Co6 Li1 P4 [#187]; PBEsol; volume: 11 Å³/atom
Au1 Pd1 Pt10 [#12]; HSE06; volume: 15 Å³/atom
LaCu2BiO2S2 [P4mm]; PBEsol; volume: 16 Å³/atom
Sc1 Se1 [#216]; rSCAN; volume: 27 Å³/atom; vs measured: Sc1 Se1 (Fm-3m): volume 20.09 Å³/atom (diffraction)
Rb1 Sb1 Zn1 [#194]; PBEsol; volume: 33 Å³/atom
TaNb6In [Pm-3]; SevenNet-0 (machine-learned potential); volume: 19 Å³/atom
Ag6 Ir1 Sc1 [#225]; r2SCAN; volume: 17 Å³/atom
Ga1 In3 P3 Sb1 [#160]; HSE06; volume: 26 Å³/atom